At the DFT-LDA level, trigonal MgHgZnS3 (P3m1, no. 156) (-1.6% biaxial strain in the (0001) plane) shows a volume of 21.2 Å³/atom.

According to PET-MAD-S 1.6 (machine-learned potential), cubic perovskite MgSnO3 has a shear modulus (Hill average) of 83.55 GPa, a Young's modulus (Hill average) of 216.7 GPa, an elastic constant C11 of 348.6 GPa, an elastic constant C12 of 92.11 GPa and an elastic constant C44 of 62.28 GPa.

According to HSE06@PBE, tetragonal CdMg2O3 (I-4m2, no. 119) has a computed smallest direct gap of 2.868 eV.

At the DFT (PBEsol) level, orthorhombic ordered Zr0.5Ti0.5Ge (Pmma, no. 51) (+2% biaxial strain in the (001) plane) shows a volume of 17.3 Å³/atom.

At the HSE06@PBE level, InGa2N3 (Cmc21) shows a computed smallest direct gap of 1.975 eV.

At the DFT (PBE) level, monoclinic CdPb3TeSe3 (Cm, no. 8) (remark: without LO-TO splitting) shows a highest zone-center phonon frequency of 151 cm-1.

According to DFT (PBEsol), trigonal PtHf3C3Sn (P3m1, no. 156) (at 6 GPa) has a density of 11.04 g/cm³, a mean distance to the nearest neighbour of 2.199 Å and a mean distance from the Pt site to its 7 nearest neighbours of 3.050 Å.

According to PET-OMat-S (machine-learned potential), rock-salt YSb has a volume of 29.9 Å³/atom. Measurements on it find a volume of 29.28 Å³/atom (diffraction).

At the DFT (PBEsol) level, ScAlGa2N4 (Pm) (+5.4% shear strain between [001] and [100]) shows a computed smallest direct gap of 2.740 eV.

At the DFT (PBE) level, TaRu (P4/mmm) (+2% biaxial strain in the (110) plane) shows a computed band gap of 0.00 eV.

According to PBE0@PBE, a two-dimensional (2D) nanosheet of Bi2Te3 (-1% biaxial strain in its plane) has an ionization energy of 5.97 eV.

According to PET-OMAD-S (machine-learned potential), monoclinic Ca2YInTe5 (P21, no. 4) has a formation energy of -1.16 eV/atom.

According to r2SCAN meta-GGA, Li2CO3 (P63/mmc) has a hole mass (harmonic mean over directions) of 1.496 m_e.

According to rev-vdW-DF2, CdI2-type CoBr2 has a volume of 23.7 Å³/atom.

According to HSE06 hybrid DFT, MnHg2S3 (I-4m2) (remark: doubtful: the step to a band edge, which was taken from another method's bands, may not hold here) has a computed band gap of 1.34 eV.

According to DFT (PBEsol), tetragonal SrTi2ZrO6 (P4/mmm, no. 123) has a formation energy of -2.91 eV/atom.